DFT results

- CaFCl (space group No. 129), +0.75% biaxial strain in the (001) plane: DFT (LDA) lowest zone-center optical phonon frequency (negative if imaginary) 151.4 cm-1, one-third of the trace of the high-frequency dielectric tensor 3.247, mean long-wavelength refractive index 1.802, optical birefringence (extraordinary minus ordinary) -0.033 [experiment: unstrained CaFCl (rorisite, P4/nmm): refractive index = 1.635 (at 589 nm, along c)]
- Sc$_4$AlN$_5$ (space group No. 166): PET-OMat-S (machine-learned potential) (remark: without LO-TO splitting) top zone-centre optical mode 667 cm-1
- tetragonal BaCaTi2O6 (space group No. 123), P = 8 GPa: rigid-ion Morse (force field) atomic volume 11.6 Å³/atom
- ThCr2Si2-type Ni$_2$BaAs$_2$, at 16 GPa: DFT-PBEsol lattice parameter along the a axis 4.063 Å, c-axis length 9.852 Å, calculated density 8.261 g/cm^3, average nearest-neighbor distance 2.484 Å, d$_{min}$(Ba–first shell) 3.180 Å, longest Ba–X distance (X = first-shell neighbor) 3.193 Å [experiment: Ni2BaAs2 (I4/mmm) at ambient pressure: a = 4.112, c = 11.54 Å]
- MgSnO$_2$ (space group No. 99): PBE+D3(BJ) atomic volume 17.1 Å³/atom
- NbHf$_2$N$_3$ (space group No. 65): DFT (LDA) (remark: doubtful: it includes the strain energy of another functional's geometry) total-energy difference E − E(ordered I4/mmm) 14.74 meV/atom
- CoFe$_2$Mn (space group No. 65), +1.5% biaxial strain in the (100) plane: MEAM (force field) E$_{strain}$ 2.580 meV/atom, average in-plane stress (σ$_{xx}$ + σ$_{yy}$)/2 (tensile > 0) 2.393 GPa
- Li$_4$SiGeO$_6$ (space group No. 8): DFT-PBEsol atomic volume 10.2 Å³/atom
- CsCl-type MoTa: MACE-MPA-0 (machine-learned potential) atomic volume 16.9 Å³/atom
- Sn$_2$Zn$_4$SiGeN$_8$ (space group No. 1), -3% biaxial strain in the (001) plane: SevenNet-0 (machine-learned potential) E$_{strain}$ 18.74 meV/atom, average in-plane stress (σ$_{xx}$ + σ$_{yy}$)/2 (tensile > 0) -7.922 GPa
- NbPbSr$_2$O$_6$ (space group No. 123): MACE-MPA-0 (machine-learned potential) elastic tensor component C$_{44}$ 37.65 GPa
- InGaAlP3 (space group P3m1): DFT-PBE hole effective mass (harmonic mean over directions) 0.247 mₑ